- tetragonal GaAlSe5 [I-4], under 0.5 GPa pressure: PBEsol mean atomic volume 23.3 Å³/atom
- CsHf2N3 [P-3m1]: r²SCAN mean atomic volume 15.2 Å³/atom
- orthorhombic InAgPdPt [Cmm2]: BEEF-vdW mean atomic volume 17.7 Å³/atom
- tetragonal AlPdBaSi2 [I4mm]: optB88-vdW mean atomic volume 21.4 Å³/atom
- tetragonal WAg2Te4 [I-42m]: BEEF-vdW mean atomic volume 34.4 Å³/atom
- γ-InSe [R3m]: r²SCAN+D4 mean atomic volume 29.8 Å³/atom
- trigonal TiTaN [P31m]: r²SCAN mean atomic volume 12.7 Å³/atom
- chalcopyrite CdGeAs2, +1.5% strain applied along the [110] axis: GAM mean atomic volume 27.8 Å³/atom
- hexagonal CaO [P63mc]: r²SCAN+rVV10+SOC mean atomic volume 16.1 Å³/atom [experimental value: CaO (Fm-3m): volume 13.95 Å³/atom (298 K, diffraction)]
- hexagonal Al6Ga2Mn [P-62m]: AM05 mean atomic volume 15.4 Å³/atom
- KB3S5 [P1]: BEEF-vdW mean atomic volume 21.5 Å³/atom
- Ca3AlO [Pm-3m]: vdW-DF-C09 mean atomic volume 21.9 Å³/atom